With r2SCAN meta-GGA, we obtain for NbWRhCu [Pmm2] an average volume per atom of 14.7 Å3/atom.
Calculations on WRuIrRh [Pmmm] with DFT-LDA yield an average volume per atom of 13.8 Å3/atom.
Calculations on Cd$_{2}$Zn$_{2}$Se$_{3}$Te [C2] with PBE0 yield an average volume per atom of 27.3 Å3/atom.
Calculations on LaYMn$_{2}$Rh$_{2}$P$_{4}$ [C222] with MACE-MPA-0 (machine-learned potential) yield an average volume per atom of 15.7 Å3/atom.
Calculations on InRhTe$_{2}$ [R$\bar{3}$m] with MACE-MPA-0 (machine-learned potential) yield an average volume per atom of 31.2 Å3/atom.
With TM, we obtain for CdZn$_{3}$Se$_{4}$ [P$\bar{4}$m2] an average volume per atom of 23.9 Å3/atom.
Calculations on ScIn$_{4}$N$_{5}$ [I$\bar{4}$m2] with r2SCAN meta-GGA yield an average volume per atom of 15.4 Å3/atom.
With DFT (PBEsol), we obtain for MgIn$_{2}$ [C2/c] an average volume per atom of 23.7 Å3/atom.
Measurements on HgTl (Pm-3m) find a volume of 25.64 Å³/atom (diffraction). Calculations on HgTl [Pm$\bar{3}$m] with DFT (PBEsol) yield an average volume per atom of 26.4 Å3/atom.
Calculations on In$_{4}$Al$_{3}$P$_{6}$As [R3m] with r2SCAN+D3(BJ)-ATM yield an average volume per atom of 23.5 Å3/atom.
With r2SCAN+D3(BJ), we obtain for KNa$_{2}$H$_{3}$ [Immm] an average volume per atom of 16.7 Å3/atom.
Calculations on CdCo$_{2}$P$_{2}$ [I4/mmm] with r2SCAN+SOC yield an average volume per atom of 13.2 Å3/atom.
Calculations on BaSrCuO$_{2}$Se [I4/mmm] with r2SCAN+rVV10 yield an average volume per atom of 18.7 Å3/atom.
With DFT (PBEsol), we obtain for Al$_{4}$PAs$_{2}$Sb [R3m] an average volume per atom of 23.7 Å3/atom.
With DFT-LDA, we obtain for WRuPtNi [I$\bar{4}$m2] an average volume per atom of 13.3 Å3/atom.
Experiment gives unstrained Bi4Se3 (R-3m) a volume of 30.08 Å³/atom (diffraction). Calculations on laitakarite (Bi$_{4}$Se$_{3}$) [R$\bar{3}$m] (-3% axial strain in the [1$\bar{1}$00] direction) with r2SCAN+D3(BJ) yield an average volume per atom of 30.5 Å3/atom.